MgYAlGe2 (P3m1) by r2SCAN => wavenumber of the lowest-lying optical phonon at the Brillouin zone centre (negative if imaginary) 116.6 cm^-1
rhombohedral La₄Ti₃O₁₂ (R-3), under biaxial strain of +2.25% in the (0001) plane, other dimensions fixed by DD-RSH-CAM => calculated minimum vertical band gap 5.508 eV; vs experimental value: unstrained La4Ti3O12 (R-3): band gap 3.95 eV (powder, diffuse reflectance onset)
orthorhombic Al₄P₃As (Pmm2) by sX-LDA => average electron effective mass 0.30 m_e
TiAl3 (Pmmm) by HSE06 (remark: doubtful) => mean Fermi velocity ⟨vF⟩ 6.466 10⁵ m/s
tetragonal CaAu₂In (P4/mmm) by PBEsol => bulk modulus B 75 GPa
orthorhombic Cu₃SbTe₂S₂ (Cmm2) by optPBE-vdW => enthalpy of formation -0.2 eV per atom
hexagonal TiAgAl (P6₃/mmc) by PBEsol+DMFT => calculated VBM–CBM gap 0.0 eV
orthorhombic FeAu₃ (Pmmn), fixed TaAu₃ cell by LDA => magnetic moment 0.8 Bohr magnetons per atom; vs experimental value: unstrained FeAu3 (alloy, Fm-3m): saturation moment per atom 0.725 μB
orthorhombic Rb₃Na₂I₅ (Immm) by r2SCAN => average volume per atom 42 Å3/atom
TiCu2 (P6/mmm) by PET-OMAD-S (machine-learned potential) => average volume per atom 13 Å3/atom
cubic ZrNi₄Sn (F-43m), fixed ZrNi₄Zn cell by r2SCAN => average nearest-neighbor distance 2.508 Å, average distance from the Sn site to its 16 nearest neighbors 2.813 Å
cubic Tl₂VF₆ (Fm-3m) by SCAN+rVV10 => spin polarization P close to the Fermi level 100 %, highest spin magnetic moment among all atomic sites 1.010 μ_B